Simulation summary

- Ta₄Si₂CN (P3̄m1): r²SCAN atomic volume 14 Å3/atom
- PtRhCuAl₃ (Pmm2): PET-OMAD-S (machine-learned potential) atomic volume 16 Å3/atom
- roquesite (copper indium sulfide): r²SCAN lattice parameter a 5.521 angstrom, c-axis lattice parameter 11.13 angstrom, ρ 4.746 g cm⁻³, average nearest-neighbour interatomic distance 2.356 angstrom, shortest S–neighbor distance in the first coordination shell 2.311 angstrom, maximum first-shell bond length around sulfur 2.491 angstrom [observed: a = 5.52, c = 11.06 Å (chalcopyrite), density 4.71 g/cm³ (chalcopyrite)]
- Zr₃MoPt₂ (P4/mmm): DFT-LDA calculated bandgap energy 0.0 eV
- BeCu₂GeS₄ (I4̄2m): r2SCAN+rVV10 atomic volume 17 Å3/atom
- Be4Mg3Se2Te5 (R3m): PET-MAD-S 1.6+D3(BJ) (machine-learned potential) elastic modulus C44 17.65 GPa, polycrystalline Poisson's ratio ν (Hill average) 0.288, longitudinal wave velocity of the polycrystalline aggregate 4.319 km/s, shear sound speed (polycrystalline) 2.355 km/s, elastic Debye temperature θD 268.2 K
- Mg3O2Se (Immm): HSE calculated lowest direct band-gap energy E_dir 2.035 eV
- RuNiAgAl2 (I4mm): r²SCAN (remark: doubtful: the average over energy may be far from the value at the Fermi level itself, and can even change the other way) D(E) averaged from about 0.2 eV below to about 0.2 eV above EF 0.373 states/eV per atom
- CaTiIr (P4/nmm): PET-OMat-S (machine-learned potential) bulk modulus K 61 GPa
- GaAlSe₂ (P6̄m2), on the lattice of GaAlTe2: rVV10 (remark: without LO-TO splitting) highest phonon wavenumber at q = 0 (without LO–TO splitting) 391 cm⁻¹
- CrMo3Ru2 (R-3m), +1.2% biaxial strain in the (11-20) plane: MACE-MPA-0 (machine-learned potential) atomic volume 15 Å3/atom
- SrMgC2O6 (R-3), +2% biaxial strain in the (0001) plane, other dimensions held: GGA-PBEsol E_strain 6.877 meV/atom, avg. in-plane stress (+ = tension) 4.597 GPa
- ZrNiGe (P4/nmm): r²SCAN enthalpy of formation -0.8 eV/atom
- Sr₂PdSe (R3̄m): r²SCAN (remark: doubtful) hole eff. mass (directional harmonic avg.) 0.305 mₑ
- NaLaTe₂ (R3m): r²SCAN ρ 4.818 g cm⁻³, average nearest-neighbour interatomic distance 3.255 angstrom, lattice parameter a 4.590 angstrom, c-axis lattice parameter 23.64 angstrom, average nearest-neighbor distance at the 6-coordinate Na site 3.373 angstrom
- wurtzite ZnSe (P63mc), +3% uniaxial strain along [1-100], other dimensions held: HSEsol calculated bandgap energy 2.1 eV [observed: unstrained ZnSe (wurtzite, P63mc): band gap 2.8 eV]
- MnGa₄ (Im3̄m), -1% biaxial strain in the (111) plane: MACE-MPA-0 (machine-learned potential) highest zone-center phonon frequency of the computed cell 266.7 cm⁻¹, E_strain 1.893 meV/atom, avg. in-plane stress (+ = tension) -1.712 GPa
- Ga₂AlPSb₂ (P3m1), -2% biaxial strain in the (10-10) plane: r²SCAN minimum optical phonon frequency ω_min at the Γ point (imaginary modes negative) 44.16 cm⁻¹
- PN₂Cl₅ (P1): DD-RSH-CAM calculated bandgap energy 6.2 eV
- MgTiAuAg (F4̄3m): rVV10 elastic modulus C44 64.36 GPa, polycrystalline Poisson's ratio ν (Hill average) 0.339, longitudinal wave velocity of the polycrystalline aggregate 4.173 km/s, shear sound speed (polycrystalline) 2.062 km/s, elastic Debye temperature θD 263.8 K
- rubidium hydrogen sulfide (P2₁/m), +1.5% biaxial strain in the (010) plane, other dimensions held: RS-DDH calculated bandgap energy 5.8 eV
- Y₃Lu₃WO₁₂ (R3): r2SCAN+D3(BJ) static relative permittivity 22
- P-Ti₃AlC, +2.25% uniaxial strain along [110]: HSE D(E) averaged from about 0.2 eV below to about 0.2 eV above EF 0.449 states/eV per atom, E_strain 5.727 meV/atom, uniaxial stress (+ tensile, − compressive) 5.663 GPa
- HfTaAl₂ (Cmmm): r²SCAN ρ 9.829 g cm⁻³, average nearest-neighbour interatomic distance 2.901 angstrom, lattice parameter a 5.802 angstrom, unit cell dimension b 8.299 angstrom, c-axis lattice parameter 2.901 angstrom, average nearest-neighbor distance at the 12-coordinate Hf site 2.912 angstrom
- Pd₂AuAgSn (P3m1): GGA-PBEsol (ρλ)_ab 9.883 10⁻¹⁶ Ω m², c-axis resistivity scaling figure of merit (ρ0λ) 12.12 10⁻¹⁶ Ω m², polycrystalline Poisson's ratio ν (Hill average) 0.409, longitudinal wave velocity of the polycrystalline aggregate 3.738 km/s, shear sound speed (polycrystalline) 1.466 km/s, elastic Debye temperature θD 187.3 K
- Zr₃NiAgCuAl₃ (P6̄): GGA-PBEsol minimum optical phonon frequency ω_min at the Γ point (imaginary modes negative) 125.2 cm⁻¹
- LaCuP (P6₃/mmc), on the lattice of LaRhP: GGA-PBEsol (remark: doubtful: the average over energy may be far from the value at the Fermi level itself, and can even change the other way) D(E) averaged from about 0.2 eV below to about 0.2 eV above EF 0.829 states/eV per atom
- LiZrRhPb (F4̄3m): GGA-PBEsol (remark: doubtful) hole eff. mass (directional harmonic avg.) 0.919 mₑ
- Ba₂InO₃F (P4/nmm), -2% biaxial strain in the (001) plane: GGA-PBEsol E_strain 7.003 meV/atom, avg. in-plane stress (+ = tension) -3.396 GPa
- La3LuO6 (P3m1), at 10 GPa: r2SCAN+SOC calculated lowest direct band-gap energy E_dir 4.337 eV
- Ag₂Al₃ (I4/mmm): r²SCAN calculated bandgap energy 0.0 eV
- CeCuSi (P6₃/mmc): MACE-MPA-0 (machine-learned potential) atomic volume 20 Å3/atom [observed: volume 20.44 Å³/atom (diffraction)]